Computed values

| compound | symmetry | system | method | remark | result | measured |
|---|---|---|---|---|---|---|
| YSc3O8 | Cm | +0.8% biaxial strain in the (010) plane | PBEsol | - | static relative permittivity 13.5 | - |
| ZrSi2C3 | Imm2 | -3% uniaxial strain along [010] | HSE06 | - | volume per atom 12.0 Å³/atom | - |
| Ca2HgZnTe4 | R3m | - | PET-MAD-S 1.6 (machine-learned potential) | without LO-TO splitting | highest Γ-point phonon frequency 231 1/cm | - |
| Hf3MoSe5Te3 | P3m1 | - | r2SCAN+rVV10 | - | mass density 7.559 g/cm³; mean distance to the closest neighbouring atom 2.705 Å; cell parameter a 3.730 Å; unit-cell parameter c 25.68 Å; average distance from the Mo site to its 6 nearest neighbors 2.682 Å | - |
| CsRbLa2O4 | P-6m2 | - | RPA@r2SCAN | - | ΔHf -2.79 eV/atom | - |
| Ba4MgCdBi4 | Cm | - | PBEsol | doubtful: the gap is so narrow that the bands may be inverted | mh* (harmonic average over directions) 0.131 m0 | - |
| Ga4B3As7 | R3m | - | r2SCAN | - | ΔHf -0.09 eV/atom | - |
| SnSeTe | P-3m1 | +3% biaxial strain in the (0001) plane | HSE06 | doubtful | density of electronic states g(E) within roughly 0.2 eV on either side of the Fermi level 0.491 states/eV per atom | - |
| MgAg2Al2 | C2/m | - | EAM (force field) | doubtful: it relaxed to a cell whose proportions differ from the given one's by over 8% | volume per atom 18.3 Å³/atom | - |
| CaBi2SnO6 | R3 | +0.5% uniaxial strain along [11-20] | PBEsol | without LO-TO splitting | highest Γ-point phonon frequency 593 1/cm | - |
| Nb2PtCu | C2/m | - | PBEsol | - | density of electronic states g(E) within roughly 0.4 eV on either side of the Fermi level 0.712 states/eV per atom; highest zone-center phonon frequency of the computed cell 260.7 1/cm | - |
| MoN2 (molybdenum dinitride) | Fd-3m | - | rev-vdW-DF2 | without LO-TO splitting | highest Γ-point phonon frequency 1160 1/cm | - |
| Ra3Sr2CaSe3Te3 | Cm | - | r2SCAN+D3(BJ)-ATM | doubtful: it includes the strain energy of another functional's geometry | ΔH_mix relative to RaSrSeTe (R3m) and RaCaSeTe (R3m) 3.797 meV/atom | - |
| Ba2SrW2O9 | R-3m | +3.38% shear strain between [1-100] and [0001] | PBEsol | - | strain energy per atom 2.724 meV/atom; stress in shear 1.936 GPa | - |
| Cu2TlAlSe4 | I-4 | - | LDA | - | volume per atom 22.7 Å³/atom | - |
| Ti2AlC MAX phase | P63/mmc | - | PET-OMat-S (machine-learned potential) | - | volume per atom 14.0 Å³/atom | - |
| In2Al2N3As | Cm | - | PBEsol | - | calculated band gap 0.00 eV | - |
| CsMg2GaSe4 | I-42m | - | PBEsol | - | softest optical mode frequency at q = 0 (negative if unstable) 42.99 1/cm | - |
| VNb4 | R-3m | - | PBEsol | - | bulk modulus B0 183 GPa | - |
| Cd2InGa3O8 | R-3m | - | HSE06 | - | calculated Eg (direct) 3.098 eV | - |
| Al4NAs3 | Amm2 | +2% biaxial strain in the (010) plane | GFN1-xTB (tight binding) | doubtful: it relaxed to a cell whose proportions differ from the given one's by over 8% | strain energy per atom 3.848 meV/atom; half-trace of the in-plane stress tensor (compression negative) 1.577 GPa | - |
| BeZn3Te4 | R3m | +4.5% shear strain between [1-100] and [0001] | PBEsol | - | calculated band gap 1.51 eV | - |
| Al6CuNi5 | Immm | - | PBEsol | - | volume per atom 13.9 Å³/atom | - |
| Ag2PbSnCl6 | R3 | - | HSE06 | - | volume per atom 29.2 Å³/atom | - |
| Au2SbSn | Pm | - | r2SCAN | - | density of electronic states g(E) within roughly 0.2 eV on either side of the Fermi level 0.395 states/eV per atom; average Fermi velocity 10.73 10⁵ m/s; Drude plasma energy ħω_p averaged over directions 8.120 eV; directionally averaged resistivity–mean free path product 9.063 10⁻¹⁶ Ω m² | - |
| Sc2BiS4 | C2/m | - | PET-OMat-S (machine-learned potential) | - | softest optical mode frequency at q = 0 (negative if unstable) -47.62 1/cm | - |
| Ta2GaC | R-3m | - | r2SCAN | - | calculated band gap 0.00 eV | - |
| AlGa4PAs4 | R3m | at 2 GPa | GW (G0W0 from HSE06) | - | calculated Eg (direct) 2.183 eV | - |
| β-WB | Cmcm | - | r2SCAN-L | - | volume per atom 10.4 Å³/atom | WB (I41/amd): volume = 10.27 Å³/atom (diffraction) |
| Al6PAs5 | P-4m2 | - | r2SCAN+rVV10 | - | mh* (harmonic average over directions) 0.281 m0 | - |
| Al3PAsSb | P3m1 | - | PBEsol | - | mh* (harmonic average over directions) 0.245 m0; modulus of rigidity (Hill average) 36.39 GPa; Hill-averaged Young's modulus 92.59 GPa; c11 122.3 GPa; c12 42.44 GPa | - |
| BaPt2In | R-3m | - | PET-OMat-S (machine-learned potential) | without LO-TO splitting | highest Γ-point phonon frequency 172 1/cm | - |